Mn4Se3S (P-6m2) was studied in r2SCAN+rVV10, where its E_f equals -0.96 eV per atom. Gd2S3-type Sc2O3 was studied in G0W0 from r2SCAN, where its minimum direct gap from r²SCAN-based G₀W₀ equals 4.53 eV and its r2SCAN-based G0W0 direct–fundamental gap difference equals 0.00 eV. Measurements on Sc2O3 (Ia-3) find an optical gap of 5.65 eV (polycrystal, Tauc analysis of the UV absorption edge).